Compound; Space group; Functional; Result; measured
Ra2SrUO6; P2_1/c; DFT-HSE06; computed direct gap Eg^dir 4.18 eV; -
C40 chromium disilicide; P6_222; DFT-HSE06; computed direct gap Eg^dir 1.61 eV; smallest direct gap = 0.67 eV (optical absorption)
monoclinic Li2ZrO3; C2/c; DFT-HSE06; computed direct gap Eg^dir 5.52 eV; smallest direct gap = 5.5 eV (powder, UV-vis diffuse reflectance)
RbNa3Th2F12; P3; DFT-r2SCAN; computed direct gap Eg^dir 7.51 eV; -
Li2Mg(CO3)2; P-1; DFT-HSE06; computed direct gap Eg^dir 7.55 eV; -
calcium chloride; Pnma; DFT-PBE; computed direct gap Eg^dir 5.48 eV; CaCl2 (Pnnm): band gap = 10.5 eV (single crystal, XPS and quantum yield)
Sr3La2I12; P6/m; DFT-HSE06; computed direct gap Eg^dir 3.55 eV; -
ordered Hf0.5Ti0.5Se2; P2/m; HSE06+D3; "computed direct gap Eg^dir 0.42 eV; density 6.81 g/cm^3; decomposition energy (negative if stable) 19 meV/atom"; -
La2CoCrO6; P2_1/c; r2SCAN+U; computed direct gap Eg^dir 1.62 eV; -
cesium tantalate; Pm-3m; DFT-HSE06; computed direct gap Eg^dir 3.12 eV; -
BaSrMnWO6; F-43m; r2SCAN+U; computed direct gap Eg^dir 2.18 eV; -
PbLuCuS3; R3m; DFT-HSE06; computed direct gap Eg^dir 1.82 eV; -